First-principles data

formula & space group & case & functional & result & experiment \\
\hline
InGa3Te3Se & P3m1 & -1.5% biaxial strain in the (0001) plane & r2SCAN+D3(BJ) & a 3.998 Å; unit-cell edge length c 17.12 Å; mass per unit volume 5.506 g/cm^3; mean NN distance 2.578 Å; minimum first-shell coordination distance d_min of Se 2.639 Å; longest Se–X distance (X = first-shell neighbor) 2.639 Å & - \\
cubic Mo6RuCo & No. 200 & - & PBEsol & V/N 14.6 Å^3/atom & - \\
orthorhombic MgZr3N & No. 47 & at 8 GPa & PBEsol & frequency of the lowest Γ-point optical mode (negative values denote imaginary frequencies) 136.2 cm⁻¹ & - \\
WC-type NbN & No. 187 & -3% uniaxial strain along [11-20] & vdW-DF3-opt2 & V/N 10.6 Å^3/atom & unstrained NbN (P-6m2): volume 10.44 Å³/atom (diffraction) \\
orthorhombic SiS2 & Ibam & - & PBEsol on HSE06 bands + SOC & isotropic average of the electron mobility at T = 300 K 80.31 cm²/Vs; hole mobility μh at 300 K (averaged over directions) 26.20 cm²/Vs & - \\
rhombohedral Sr2PtSe & No. 166 & on the lattice of Ba2PtSe & HSE06 & calculated smallest valence-to-conduction band gap at the same k-point 1.879 eV & - \\
hexagonal AgCuZn2 & No. 194 & - & PET-MAD-S 1.6 (machine-learned potential) & formation energy per atom 0.05 eV atom⁻¹ & - \\
tetragonal Nb2Pt & No. 129 & - & PET-OMAD-S (machine-learned potential) & GH 55.46 GPa; E_Hill 151.3 GPa; elastic modulus C11 233.2 GPa; elastic modulus C12 177.0 GPa; elastic modulus C13 143.1 GPa; elastic modulus C33 275.5 GPa & - \\